First-principles data

PBE+D3(BJ) predicts that FeNbS<sub>4</sub> [P-6m2, #187] (↑↓↑↓ spin stacking of (10-10) planes) has a density of 4.466 g cm⁻³ and a mean nearest-neighbour (NN) spacing of 2.368 Å.
GGA-PBE gives aluminum antimonide [Immm, #71] a density of 5.292 g cm⁻³, a mean nearest-neighbour (NN) spacing of 2.852 Å, a unit-cell edge length a of 3.359 Å, a lattice constant b of 4.871 Å, a unit cell dimension c of 5.704 Å and a ⟨d<sub>NN</sub>⟩ (Al site, 8-fold coordination) of 3.032 Å. When AlSb (cubic, F-43m) is measured, the density is 4.26 g/cm³ (298 K).
GGA-PBE predicts that RbLuSeTe [Pmm2, #25] has a density of 4.332 g cm⁻³, a mean nearest-neighbour (NN) spacing of 2.925 Å, a unit-cell edge length a of 4.504 Å, a lattice constant b of 4.775 Å, a unit cell dimension c of 8.324 Å and a ⟨d<sub>NN</sub>⟩ (Rb site, 4-fold coordination) of 3.475 Å.
GGA-PBE gives Nb<sub>3</sub>SnS<sub>8</sub> [P-4m2, #115] a density of 4.578 g cm⁻³, a mean nearest-neighbour (NN) spacing of 2.497 Å, a unit-cell edge length a of 4.293 Å, a unit cell dimension c of 12.87 Å and a ⟨d<sub>NN</sub>⟩ (Nb site, 4-fold coordination) of 2.468 Å.
GGA-PBE predicts that ZrTi<sub>2</sub>VO<sub>8</sub> [Cmm2, #35] has a density of 4.545 g cm⁻³, a mean nearest-neighbour (NN) spacing of 1.926 Å, a unit-cell edge length a of 6.553 Å, a lattice constant b of 6.668 Å, a unit cell dimension c of 6.119 Å and a ⟨d<sub>NN</sub>⟩ (Zr site, 6-fold coordination) of 2.097 Å.
PBE+D3(BJ) predicts that Sn<sub>2</sub>SSe<sub>3</sub> [P3m1, #156] has a density of 5.935 g cm⁻³, a mean nearest-neighbour (NN) spacing of 2.751 Å, a unit-cell edge length a of 3.769 Å, a unit cell dimension c of 11.52 Å and a ⟨d<sub>NN</sub>⟩ (Sn site, 6-fold coordination) of 2.766 Å.
GGA-PBE predicts that InAl<sub>2</sub>N<sub>3</sub> [Cm, #8] has a density of 4.735 g cm⁻³, a mean nearest-neighbour (NN) spacing of 1.942 Å, a unit-cell edge length a of 12.07 Å, a lattice constant b of 3.260 Å, a unit cell dimension c of 7.795 Å and a conventional unit cell angle β of 105.3 degrees.
PBE+D3(BJ) predicts that GeSSe [P3m1, #156] has a density of 4.896 g cm⁻³, a mean nearest-neighbour (NN) spacing of 2.479 Å, a unit-cell edge length a of 3.506 Å, a unit cell dimension c of 5.852 Å and a ⟨d<sub>NN</sub>⟩ (Ge site, 6-fold coordination) of 2.493 Å. When GeSSe (α) is measured, the density is 4 g/cm³.
rVV10 gives ScBN2 [P-6m2] a density of 2.360 g cm⁻³, a mean nearest-neighbour (NN) spacing of 1.842 Å, a unit-cell edge length a of 3.190 Å, a unit cell dimension c of 6.690 Å and a ⟨d<sub>NN</sub>⟩ (Sc site, 3-fold coordination) of 1.842 Å.
GGA-PBEsol gives HfMoCN [R3m, #160] a density of 11.39 g cm⁻³, a mean nearest-neighbour (NN) spacing of 2.168 Å, a unit-cell edge length a of 3.161 Å, a unit cell dimension c of 30.36 Å and a ⟨d<sub>NN</sub>⟩ (Mo site, 6-fold coordination) of 2.211 Å.
GGA-PBE predicts that Co<sub>2</sub>CO [P-6m2, #187] has a density of 7.180 g cm⁻³, a mean nearest-neighbour (NN) spacing of 2.009 Å, a unit-cell edge length a of 2.765 Å, a unit cell dimension c of 5.096 Å and a ⟨d<sub>NN</sub>⟩ (Co site, 6-fold coordination) of 2.044 Å.
GGA-PBE gives ZnGa<sub>2</sub>PbO<sub>6</sub> [P-6m2, #187] a density of 6.750 g cm⁻³, a mean nearest-neighbour (NN) spacing of 2.063 Å, a unit-cell edge length a of 3.476 Å, a unit cell dimension c of 11.94 Å and a ⟨d<sub>NN</sub>⟩ (Ga site, 7-fold coordination) of 2.269 Å.
rev-vdW-DF2 predicts that GeSc2Sb2Te7 [P-3m1] has a density of 5.888 g cm⁻³, a mean nearest-neighbour (NN) spacing of 2.949 Å, a unit-cell edge length a of 4.200 Å, a unit cell dimension c of 23.98 Å and a ⟨d<sub>NN</sub>⟩ (Sc site, 6-fold coordination) of 2.957 Å.
GGA-PBEsol gives m-zirconia a density of 5.856 g cm⁻³, a mean nearest-neighbour (NN) spacing of 2.084 Å, a unit-cell edge length a of 5.131 Å, a lattice constant b of 5.215 Å, a unit cell dimension c of 5.297 Å and a conventional unit cell angle β of 99.58 degrees. In the lab, ZrO2 (P21/c) shows a density of 5.68 g/cm³ (α) and a = 5.148, b = 5.203, c = 5.316 Å (on the paper's own axes).
GGA-PBEsol predicts that cubic perovskite lead titanate (input space group Pmmm, No. 47) has a density of 8.345 g cm⁻³, a mean nearest-neighbour (NN) spacing of 2.123 Å, a unit-cell edge length a of 3.921 Å and a minimum distance from Pb to any other atom of 2.773 Å. When PbTiO3 (Pm-3m) is measured, a = 3.964 Å (cubic perovskite, cubic phase). When PbTiO3 (P4mm) is measured, the density is 7.9 g/cm³ (single crystal).
GGA-PBEsol gives manganese arsenide [P6<sub>3</sub>/mmc, #194] a density of 7.238 g cm⁻³, a mean nearest-neighbour (NN) spacing of 2.465 Å, a unit-cell edge length a of 3.582 Å, a unit cell dimension c of 5.362 Å and a ⟨d<sub>NN</sub>⟩ (Mn site, 8-fold coordination) of 2.519 Å. Experiment gives it a density of 6.18 g/cm³ and a = 3.717, c = 5.705 Å (hexagonal NiAs-type (alpha), single crystal, 298 K, single-crystal X-ray diffraction).
GGA-PBEsol predicts that CuAlCr<sub>2</sub>Se<sub>6</sub> [R3, #146] has a density of 5.855 g cm⁻³, a mean nearest-neighbour (NN) spacing of 2.477 Å, a unit-cell edge length a of 6.240 Å, a unit cell dimension c of 16.87 Å and a ⟨d<sub>NN</sub>⟩ (Se site, 3-fold coordination) of 2.493 Å.
GGA-PBEsol gives rhombohedral lanthanum oxyfluoride a density of 6.203 g cm⁻³, a mean nearest-neighbour (NN) spacing of 2.439 Å, a unit-cell edge length a of 4.011 Å, a unit cell dimension c of 20.05 Å and a minimum distance from La to any other atom of 2.381 Å. Measurements on it find a = 4.051, c = 20.21 Å (rhombohedral, hexagonal axes). Measurements on LaOF (CaF2 type, Fm-3m) find a density of 6 g/cm³ (X-ray density from lattice constants, X-ray diffraction).
GGA-PBEsol predicts that zinc telluride [F-43m, #216] (+1.6% (001) biaxial strain) has a density of 5.659 g cm⁻³, a mean nearest-neighbour (NN) spacing of 2.640 Å, a distance from zinc to the closest atom in its first coordination shell of 2.640 Å, a distance from Zn to its farthest first-shell neighbor of 2.640 Å and a perpendicular strain ε<sub>⊥</sub> along the (001) normal of -1.817 %. Experiment gives unstrained ZnTe (cubic, F-43m) a density of 5.51 g/cm³ (298 K).
GGA-PBE gives MgZnO<sub>2</sub> [P4/nmm, #129] a density of 5.098 g cm⁻³, a mean nearest-neighbour (NN) spacing of 2.127 Å, a unit-cell edge length a of 3.038 Å, a unit cell dimension c of 8.588 Å and a ⟨d<sub>NN</sub>⟩ (Zn site, 4-fold coordination) of 2.148 Å.
GGA-PBE gives SiIn [F-43m] a density of 4.176 g cm⁻³, a mean nearest-neighbour (NN) spacing of 2.643 Å, a unit-cell edge length a of 6.103 Å and a minimum distance from In to any other atom of 2.643 Å.
GGA-PBE predicts that LiBaScTeO<sub>6</sub> [F-43m, #216] has a density of 5.520 g cm⁻³, a mean nearest-neighbour (NN) spacing of 2.114 Å, a unit-cell edge length a of 7.920 Å and a ⟨d<sub>NN</sub>⟩ (Sc site, 12-fold coordination) of 2.800 Å.
GGA-PBEsol predicts that La<sub>2</sub>WO<sub>6</sub> [Ccce, #68] has a density of 7.032 g cm⁻³, a mean nearest-neighbour (NN) spacing of 2.050 Å, a unit-cell edge length a of 5.720 Å, a lattice constant b of 16.08 Å, a unit cell dimension c of 5.728 Å and a ⟨d<sub>NN</sub>⟩ (La site, 6-fold coordination) of 2.473 Å.
GGA-PBE predicts that NiAuCu<sub>2</sub>Sn<sub>4</sub> [P3m1, #156] has a density of 8.985 g cm⁻³, a mean nearest-neighbour (NN) spacing of 2.628 Å, a unit-cell edge length a of 4.175 Å, a unit cell dimension c of 10.50 Å and a ⟨d<sub>NN</sub>⟩ (Ni site, 8-fold coordination) of 2.649 Å.
GGA-PBEsol predicts that PbLaTi<sub>2</sub>O<sub>6</sub> [R32, #155] has a density of 7.444 g cm⁻³, a mean nearest-neighbour (NN) spacing of 2.082 Å, a unit-cell edge length a of 5.556 Å, a unit cell dimension c of 13.46 Å and a ⟨d<sub>NN</sub>⟩ (Ti site, 6-fold coordination) of 1.975 Å.
PBE+D3(BJ) gives molybdenum diarsenide [I4/mmm, #139] a density of 8.680 g cm⁻³, a mean nearest-neighbour (NN) spacing of 2.735 Å, a unit-cell edge length a of 3.349 Å, a unit cell dimension c of 8.387 Å and a ⟨d<sub>NN</sub>⟩ (Mo site, 8-fold coordination) of 2.735 Å.
GGA-PBEsol gives LiFeF<sub>3</sub> [P2<sub>1</sub>3, #198] a density of 3.710 g cm⁻³, a mean nearest-neighbour (NN) spacing of 1.959 Å, a unit-cell edge length a of 5.986 Å and a ⟨d<sub>NN</sub>⟩ (Fe site, 6-fold coordination) of 2.058 Å.
GGA-PBE gives CaSrZr2O6 [P4/mmm] a density of 4.696 g cm⁻³, a mean nearest-neighbour (NN) spacing of 2.244 Å, a unit-cell edge length a of 4.157 Å, a unit cell dimension c of 8.312 Å and a ⟨d<sub>NN</sub>⟩ (Zr site, 6-fold coordination) of 2.078 Å.
r²SCAN gives AlB<sub>3</sub>Sb<sub>4</sub> [P-43m, #215] a density of 5.452 g cm⁻³, a mean nearest-neighbour (NN) spacing of 2.361 Å, a unit-cell edge length a of 5.501 Å and a ⟨d<sub>NN</sub>⟩ (Sb site, 4-fold coordination) of 2.385 Å.
GGA-PBEsol gives SrLaGaO4 [I4mm] a density of 6.493 g cm⁻³, a mean nearest-neighbour (NN) spacing of 2.104 Å, a unit-cell edge length a of 3.841 Å, a unit cell dimension c of 12.49 Å and a ⟨d<sub>NN</sub>⟩ (Ga site, 6-fold coordination) of 1.981 Å. When SrLaGaO4 (K2NiF4 type, I4/mmm) is measured, the density is 6.388 g/cm³.
r²SCAN gives sodium germanate [Cmc2<sub>1</sub>, #36] a density of 3.365 g cm⁻³, a mean nearest-neighbour (NN) spacing of 1.924 Å, a unit-cell edge length a of 10.85 Å, a lattice constant b of 6.210 Å, a unit cell dimension c of 4.879 Å and a ⟨d<sub>NN</sub>⟩ (Ge site, 4-fold coordination) of 1.770 Å. Measurements on Na2GeO3 (Cmc21) find a density of 3.31 g/cm³ (orthorhombic) and a = 10.85, b = 6.21, c = 4.91 Å (diffraction, on the paper's own axes).
GGA-PBE predicts that H<sub>4</sub>NiO<sub>2</sub>Cl<sub>2</sub> [C2/m, #12] has a density of 2.429 g cm⁻³, a mean nearest-neighbour (NN) spacing of 1.380 Å, a unit cell dimension c of 3.541 Å, a conventional unit cell angle β of 103.0 degrees and a ⟨d<sub>NN</sub>⟩ (Ni site, 2-fold coordination) of 2.038 Å. Experimentally, it has a density of 2.622 g/cm³ (single crystal, direct density measurement).